Calculated properties

RuTi2 (Fm-3m, No. 225) / DFT (r2SCAN) (remark: doubtful: it includes the strain energy of another functional's geometry) / ΔHf: -0.13 eV/atom
MoAg (Pm-3m, No. 221) / EAM (force field) (remark: without LO-TO splitting) / top zone-centre optical mode: 194 cm⁻¹
CaPbS2 (R-3m, No. 166) / DFT-PBE / average volume per atom: 25.2 Å^3/atom
beta-Li3PO4 / DFT (r2SCAN) (remark: doubtful: it includes the strain energy of another functional's geometry) / ΔHf: -2.65 eV/atom [observed: formation enthalpy = -2096 kJ/mol (powder, 298.15 K, evaluated thermochemical data)]